Computed values

Co2Al (P4/mmm, no. 123), (110) surface plane / r2SCAN / electron work function: 4.82 eV
ordered CdTe0.25S0.75 (Pmn2_1, no. 31) / r²SCAN+rVV10 / average volume per atom: 27.2 Å³ per atom
KBaP (P-62m), (20-21) surface / r2SCAN / specific surface energy: 0.43 J/m²
olivine-type Mg2SiS4 (Pnma) / diffusion Monte Carlo on cohesion (with LDA's fixed nodes, against r²SCAN) / diffusion Monte Carlo correction to the cohesive energy: 0.00 eV/atom
Cs3AuSn4 (Pmmn, no. 59) / r2SCAN / shear modulus: 8 GPa / E-modulus: 19 GPa
Ni2GaAs (P2_1/c, no. 14), (210) surface plane, ISPIN = 1 / r2SCAN / specific surface energy: 1.19 J/m²
MnPO4 (Pnma, no. 62) / r²SCAN+U / magnetic moment: 0.00 Bohr magnetons per atom
RbK2Au3Sb2 (R-3m, no. 166) / HSE06 / calculated lowest direct bandgap: 1.48 eV / calculated band gap with SOC: 1.16 eV
Sc5Si3 (P63/mcm) / r2SCAN / average volume per atom: 19.6 Å³ per atom
half-Heusler ScAuSn (F-43m) / HSE06 / calculated lowest direct bandgap: 1.68 eV / calculated band gap with SOC: 0.16 eV
TiV5 (P-1) / PBEsol+DMFT at 600 K with a fixed double counting, paramagnetic / energy gap from paramagnetic DMFT: 0.0 eV / correlation-induced mass enhancement calculated with DMFT: 1.25 / Sommerfeld constant per formula unit calculated within DMFT: 24.2 mJ/(mol K²) / max. local √⟨m_z²⟩ (DMFT): 1.91 μB / largest long-lived local moment along one axis in paramagnetic DMFT: 0.27 μB
Ca2BeN2 (C2/m, no. 12) / r2SCAN / crystallographic density Dx: 2.69 g cm⁻³ / energy relative to competing phases: 39 meV per atom / atomization energy per atom: 4.61 eV/atom
Ba6N3Br2Cl (P-3m1, no. 164) / r²SCAN+rVV10 / average volume per atom: 28.3 Å³ per atom
BaSrSiO4 (P-3m1, no. 164) / r2SCAN / average volume per atom: 15.6 Å³ per atom
LiNbO3-type LiTaO3 / HSE06 / calculated lowest direct bandgap: 5.41 eV / calculated band gap with SOC: 5.26 eV; vs observed: smallest direct gap = 4.9 eV (298 K), band gap = 4.8 eV
SbTeBr (P3m1, no. 156) / r²SCAN+rVV10 / magnetic moment: 0.00 Bohr magnetons per atom
SrLaZnRuO6 (Pc, no. 7) / r²SCAN+rVV10 / K0: 162 GPa
La2SnTe (C2/c, no. 15), (24-1) surface plane / r²SCAN+rVV10 / electron work function: 3.63 eV
CsLiZnO2 (I-4m2) / r2SCAN / crystallographic density Dx: 5.19 g cm⁻³ / energy relative to competing phases: -25 meV per atom / atomization energy per atom: 3.56 eV/atom
Sr4Cu2O7 (P2_1/c, no. 14) / r²SCAN+U+rVV10 / magnetic moment: 0.00 Bohr magnetons per atom
KAsF6 (R-3) / HSE06 / calculated lowest direct bandgap: 8.15 eV
SrGd2O4 (Pnma) / HSE06 / site magnetic moment (max.): 6.86 μB / spontaneous magnetization: 0.00 T / energy of the lowest non-ferromagnetic order relative to the ferromagnetic state: -2 meV per magnetic atom; vs observed: ordered moment = 6.8 μB (for Gd, 1.6 K, powder neutron diffraction)
MnCo2Ga4 (P4/mmm, no. 123), (312) surface plane / r2SCAN / electron work function: 4.30 eV
LiBH4 phase III / the RPA on a reaction (on r²SCAN's orbitals, with some energies from r²SCAN) (remark: from its rivals) / average E_des for full H2 desorption at the RPA level: 0.86 eV per molecule
Ca3LaSb3 (P2_13, no. 198) / r²SCAN+rVV10 / E_f: -1.32 eV/atom
Ti8C3N2 (C2/m, no. 12), (221) surface plane / r2SCAN / specific surface energy: 2.01 J/m²
Fe13Ge3 (Pm-3m, no. 221) / r2SCAN / magnetic moment: 2.09 Bohr magnetons per atom
Ti5MoN6 (P-3m1, no. 164) / r2SCAN / crystallographic density Dx: 6.07 g cm⁻³ / atomization energy per atom: 6.47 eV/atom / D(EF): 0.467 per eV per atom
Fe7Ga (I4/mmm, no. 139) / r2SCAN / crystallographic density Dx: 8.05 g cm⁻³ / energy relative to competing phases: 3 meV per atom / atomization energy per atom: 4.50 eV/atom / D(EF): 0.53 per eV per atom
FePd6Bi (P4/mmm, no. 123) / r2SCAN / shear modulus: 51 GPa / E-modulus: 139 GPa
Ti2CdC (P63/mmc) / PBEsol / average volume per atom: 14.5 Å³ per atom
ZrSn2O6 (P-31m, no. 162) / r2SCAN / crystallographic density Dx: 6.41 g cm⁻³ / energy relative to competing phases: 99 meV per atom / atomization energy per atom: 5.64 eV/atom